Computed values

Formula & Symmetry & measured & Functional & Remark & ΔH_f [eV atom⁻¹] \\
\hline
SiSn & Pm-3m, No. 221 & - & GGA-PBE & - & 0.48 \\
Cd3Mg3S5Se & Pmm2, No. 25 & - & SevenNet-0 (machine-learned potential) & - & -0.92 \\
O4PbSe & C2/c, No. 15 & O4PbSe (P21/c): formation enthalpy -609.2 kJ/mol (298 K) & GGA-PBEsol & - & -0.93 \\
AlGa3Ti4 & Pmmm, No. 47 & - & GGA-PBEsol & - & -0.50 \\
C4HfTa3 & C2/m, No. 12 & - & PET-OMat-S (machine-learned potential) & - & -0.76 \\
Au4InSi & C2, No. 5 & - & GGA-PBE & - & -0.04 \\
CdGeIn2O6 & P-6m2, No. 187 & - & r²SCAN & - & -1.49 \\
MgNb2O6 & P42/mnm & MgNb2O6 (Pbcn): formation enthalpy -2576 kJ/mol, or -2.966 eV/atom (powder, DSC heat of reaction of MgO with Nb2O5) & GGA-PBE & doubtful: it includes the strain energy of another functional's geometry & -2.64 \\
PdNi2 & P-3m1 & - & r²SCAN & doubtful: it includes the strain energy of another functional's geometry & 0.08 \\
HfI8Ti & P2, No. 3 & - & PBE+D3(BJ) & - & -1.14 \\
TaNbS8 & P422 & - & MACE-MPA-0 (machine-learned potential) & - & -0.55 \\
In2N3Sc & P3m1, No. 156 & - & r²SCAN & doubtful: it includes the strain energy of another functional's geometry & -0.67 \\
Br3Cl3Cs2Ge2 & P-4m2, No. 115 & - & DFT-LDA & doubtful: it includes the strain energy of another functional's geometry & -1.47 \\
Ge2Si2TiV & F222, No. 22 & - & GGA-PBEsol & - & -0.47 \\
gamma-AlTi & - & formation enthalpy -72.7 kJ/mol & DFT-LDA & - & -0.45 \\
Hf2N2O & I4/mmm, No. 139 & - & SevenNet-l3i5 (machine-learned potential) & - & -2.27 \\
Bi2GeTe4 & I-4m2, No. 119 & Bi2GeTe4 (R-3m): formation enthalpy -149.8 kJ/mol (powder, 298 K, EMF of concentration cells) & LAK & doubtful: it includes the strain energy of another functional's geometry & 0.10 \\
HgPbS2 & P3m1, No. 156 & - & GGA-PBEsol & - & -0.22 \\
CsFeRhF6 & Imma & - & PBE+U & - & -2.46 \\
GaN5Sc4 & R-3m, No. 166 & - & PET-OMAD-S (machine-learned potential) & - & -1.71 \\
Cs2AgTiF6 & Fm-3m & - & r²SCAN+rVV10 & doubtful: it includes the strain energy of another functional's geometry & -2.99 \\
HgS2Zn & P3m1, No. 156 & - & r²SCAN & doubtful: it includes the strain energy of another functional's geometry & -0.59 \\
YV2CoH6 & Amm2 & - & MACE-MPA-0 (machine-learned potential) & - & -0.21 \\
Ge2LuNi2 & I4/mmm, No. 139 & - & GGA-PBE & - & -0.62 \\